At the SevenNet-l3i5 (machine-learned potential) level, K2HfTeO6 (space group Fm-3m) (-1.2% axial strain in the [001] direction) shows a volume of 13.1 Å³/atom.

According to HISS, KMnSe2 (space group I-4m2) (remark: doubtful: it relaxed to a cell whose proportions differ from the given one's by over 8%) has a density of states within about 0.2 eV of the Fermi level of 0.232 states/eV per atom, a spin polarisation near the Fermi level of 100 % and a largest spin moment on one atom of 4.489 μB.

According to DFT (PBEsol), VMo2 (space group I4/mmm) has a density of states within about 0.2 eV of the Fermi level of 0.521 states/eV per atom, a mean Fermi velocity of 6.936 10⁵ m/s, a Drude plasma energy (mean over directions) of 7.421 eV, a Drude plasma energy (in the basal plane) of 7.506 eV, a Drude plasma energy (along c) of 7.246 eV and a resistivity times mean free path, ρλ (mean over directions) of 7.252 10⁻¹⁶ Ω m².

At the SevenNet-l3i5 (machine-learned potential) level, LaPdHgGa2 (space group I-4m2) shows an elastic constant C44 of 12.18 GPa, a Poisson's ratio (Hill average) of 0.423, a longitudinal speed of sound in a polycrystal of 3.308 km/s, a transverse speed of sound in a polycrystal of 1.207 km/s and an elastic Debye temperature of 147.2 K.

At the HSE06 hybrid DFT level, AlB2P2As (space group I-4m2) shows a calculated smallest direct gap of 1.485 eV.

At the r2SCAN meta-GGA level, Gd3Cu2AgO6 (space group C2/m) shows a mean electron effective mass of 0.66 m_e.

At the MACE-MPA-0 (machine-learned potential) level, Al3BP4 (space group P-4m2) shows a volume of 18.4 Å³/atom.

At the PET-OMAD-S (machine-learned potential) level, chalcopyrite NaPN2 (space group I-42d) shows a shear modulus (Hill average) of 87.14 GPa, a Young's modulus (Hill average) of 215.5 GPa, an elastic constant C11 of 300.5 GPa, an elastic constant C12 of 37.25 GPa, an elastic constant C13 of 102.8 GPa and an elastic constant C33 of 161.6 GPa.

At the r2SCAN meta-GGA level, NbSi2 (space group Cmcm) ((001) plane strained biaxially by +1.2%) shows a volume of 15.3 Å³/atom. In experiments on unstrained NbSi2 (P6222), the volume is 14.60 Å³/atom (diffraction).

At the HSE06 hybrid DFT level, Mg6Rh2Pd (space group P-3m1) shows a density of states within about 0.2 eV of the Fermi level of 0.196 states/eV per atom.

At the DFT (PBEsol) level, ZrMoN (space group P4/nmm) (remark: without LO-TO splitting) shows a highest zone-center phonon frequency of 566 cm-1.

At the HSE06 hybrid DFT level, RbRhTe2 (space group R-3m) (at the lattice parameters of KRhTe2) shows a calculated smallest direct gap of 1.268 eV.

According to r2SCAN+rVV10, Sn2PtSe6 (space group P-3m1) has a lattice constant a of 3.788 Å, a lattice constant c of 17.84 Å, a density of 6.790 g/cm³ and a mean distance to the nearest neighbour of 2.645 Å.

According to B3PW91, MgPbSe2 (space group Pmn21) has a calculated smallest direct gap of 2.397 eV.

At the DFT-LDA level, B2 PdIn ((111) plane strained biaxially by +2%) shows a density of states within about 0.2 eV of the Fermi level of 0.361 states/eV per atom, a mean Fermi velocity of 9.755 10⁵ m/s, an energy relative to the unstrained cell of 8.546 meV/atom and a mean in-plane stress, positive in tension of 4.319 GPa.

At the N12 level, MgRh5 (space group P-62m) ((0001) plane strained biaxially by -1%) shows a volume of 13.8 Å³/atom.

At the r2SCAN meta-GGA level, CaMg2La (space group Immm) shows a volume of 31.5 Å³/atom.

At the DFT (PBEsol) level, Cs3KRb2Au3F3 (space group Cm) shows a formation energy of -1.36 eV/atom.

According to DFT (PBEsol), B2Al3P3Sb2 (space group R3m) (remark: without LO-TO splitting) has a highest zone-center phonon frequency of 679 cm-1.

According to DFT (PBEsol), GaNbO4 (space group I-4) (+2% axial strain in the [110] direction) (remark: without LO-TO splitting) has a highest zone-center phonon frequency of 1009 cm-1.

According to DFT (PBEsol), AgCdGaSe3 (space group Cm) has a lowest optical phonon at the zone centre (negative if imaginary) of 28.96 cm⁻¹.

According to HSE06 hybrid DFT, IrAl5 (space group Pmmm) ((010) plane strained biaxially by +1.6%) has a calculated band gap of 0.00 eV.

According to DFT (PBEsol), NiNbAl2 (space group P4/mmm) has a formation energy of -0.42 eV/atom.

According to PET-MAD-S 1.6 (machine-learned potential), Cs2RbRhF6 (space group R-3) (remark: doubtful) has an elastic Debye temperature of 228.0 K.